Computed values

trigonal YSnSbO6 (P312, no. 149) was studied in DD-r2SCANH with spin-orbit coupling, where its calculated band gap equals 6.4 eV.
Within r2SCAN+D4, orthorhombic La2O2(CO3) (Cmcm, no. 63) is found to have a V/N of 14 Å³ per atom.
orthorhombic CaCuGa (Imm2, no. 44) was studied in DFT (r2SCAN), where its ρ_calc equals 4.93 g/cm3, its decomposition energy (negative if stable) equals -5 meV per atom, its E_coh equals 3.33 eV per atom and its N(E_F) equals 0.40 per eV per atom.
Within r2SCAN, of the electrons alone, at long wavelengths, ZnS (P3m1) is found to have a refractive index of 2.329 and a birefringence of 0.006. Experiment gives ZnS (phase not stated) a refractive index of 2.35 (at 589 nm, 293 K). Experiment gives ZnS (wurtzite, P63mc) a size of the birefringence of 0.004 (single crystal, at 1400 nm).
Sc3C2Cl (P-3m1) was studied in DFT (r2SCAN), where its formation enthalpy equals -1.2 eV per atom.
Within DFT (r2SCAN), orthorhombic FeF2 (Pbca, no. 61) is found to have a highest magnetic moment on any atom of 3.42 μ_B, a magnetic polarization J of 0.00 T and an energy advantage of parallel spin alignment over the best alternative arrangement of -25 meV per magnetic atom. Experiment gives FeF2 (P42/mnm) an ordered moment of 4.05 μB (for Fe, at a low temperature). Experiment gives FeF2 (amorphous) a saturation moment per atom of 1.3 μB (film, approximate; saturated at high field, below 21 K, magnetization).
orthorhombic ZrCuGe (Pnma, no. 62) was studied in DFT (r2SCAN), where its calculated band gap equals 0.0 eV.
Within DFT-PBEsol, LiHg2 (P6/mmm) is found to have an ω_log of 2.0 meV, an intrinsic London penetration depth of 45 nm, a coherence length ξ of the defect-free superconductor of 164 nm, a spread of SC gap Δ(k) over the FS of 45 % and an electron–phonon coupling constant times mean square phonon energy of 82 meV².
tetragonal EuSnCl4 (P4/mmm, no. 123) was studied in DFT (LDA), where its TD-DFT optical penetration depth δ_p at λ = 30.4 nm equals 41.8 nm, its TD-DFT optical penetration depth δ_p at λ = 58.4 nm equals 16.5 nm, its TD-DFT reflectivity R at λ = 30.4 nm equals 0.41 %, its TD-DFT reflectivity R at λ = 58.4 nm equals 2.8 % and its ratio of the absorption depth at 30.4 nm to that at 58.4 nm equals 2.5.
Within DFT (r2SCAN), HoIn9 (Cmmm) is found to have a ρ_calc of 7.84 g/cm3 and a N(E_F) of 0.37 per eV per atom.
Within PBEsol with the coupling to phonons, LaScCo4B4 (P4/mmm) is found to have a Sommerfeld constant γ of 9.22 mJ/(mol K²).
Within DFT (r2SCAN), cubic RaSr2Ca (Fm-3m, no. 225) is found to have a calculated band gap of 0.0 eV.
NaLi3(SO4)2 (P-3) was studied in DFT (r2SCAN), where its ρ_calc equals 2.68 g/cm3, its decomposition energy (negative if stable) equals 30 meV per atom and its E_coh equals 4.46 eV per atom.
PdPtS2 (Pmmm) (temperature: 300) was studied in Boltzmann equation in PET-MAD, on a structure that the potential relaxed and DFT didn't, where its average lattice thermal conductivity at 300 K from the Boltzmann transport equation with a machine-learned potential equals 44.27 W/(m K), its κ_ph at 300 K along the most thermally conductive direction, from the BTE using a machine learning potential (MLP) equals 55.51 W/(m K), its lowest principal lattice thermal conductivity (LTC) at 300 K from a phonon BTE calculation with a machine learning potential (MLP) equals 36.63 W/(m K), its anisotropy factor κ_lat(max)/κ_lat(min) at T = 300 K from the BTE with MLIP force constants equals 1.52, its average lattice thermal conductivity without isotope scattering at 300 K from the Boltzmann transport equation with a machine-learned interatomic potential equals 47.23 W/(m K) and its mean relative phonon linewidth at 300 K (BTE, machine-learning potential) equals 0.3 %.
Within DFT (r2SCAN), δ-YH2 (Fm-3m, no. 225) is found to have a bulk resistivity at room temperature of 16 micro-ohm cm.
tetragonal Cs2ZrSeCl4 (P4/mmm, no. 123) was studied in hybrid DFT (HSE06), where its calculated band gap equals 3.0 eV.
Within DFT (r2SCAN), orthorhombic FeNiBe3 (Cmcm, no. 63) is found to have a ρ_calc of 5.36 g/cm3, a decomposition energy (negative if stable) of 147 meV per atom, an E_coh of 4.32 eV per atom and a N(E_F) of 0.33 per eV per atom.
Within hybrid DFT (HSE06), rhombohedral NaZn2ScO4 (R-3m, no. 166) is found to have a formation enthalpy of -2.2 eV per atom.
CaZn (Cmcm) was studied in PBEsol with the coupling to phonons, where its Sommerfeld constant γ equals 5.63 mJ/(mol K²).
trigonal PbAs2O6 (P-31m, no. 162) (temperature: 300) was studied in DFT (r2SCAN), where its 4ph scattering rate Γ_4ph normalised by the total rate for heat-carrying modes at 300 K (BTE with r2SCAN force constants) equals 9 % and its κ-weighted median phonon MFP (r2SCAN, BTE, 300 K) equals 12.5 nm.
Within a calculation of effective masses (r2SCAN on HSE06's structure, without spin-orbit coupling), zinc-blende CuBr is found to have a mean hole effective mass m_h* of 1.43 mₑ, a m*_DOS,e of 0.20 mₑ, a lightest principal electron mass of 0.21 mₑ, a heaviest principal electron mass of 0.21 mₑ, an energy of the next band above the CBM at the same k-point, relative to the CBM of 5.00 eV and a hole density-of-states effective mass of 3.70 mₑ. Experiment gives CuBr (F-43m) a hole mass of 1.4 m_e and an electron mass of 0.25 m_e (cubic (Td), single crystal).
Within DFT-PBEsol, cubic MgPdSn (F-43m, no. 216) (wavelength: 633, thickness: 10) is found to have a color coordinate a* of 1, a yellowness (b*) of 57, a CIELAB chroma of 57, a solar absorptivity of a planar surface of 23 %, a daylight transmittance at a film thickness of 10 nm of 72 % and a width of the photon-energy range with indefinite permittivity of 0.00 eV.
Within DFT (r2SCAN), orthorhombic Au2Cd (Immm, no. 71) is found to have a ρ_calc of 15.31 g/cm3, a decomposition energy (negative if stable) of 13 meV per atom, an E_coh of 2.80 eV per atom and a N(E_F) of 0.28 per eV per atom.
cubic BaLa2O4 (Fd-3m, no. 227) was studied in DFT (r2SCAN), where its total magnetic moment per atom equals 0.0 Bohr magnetons per atom.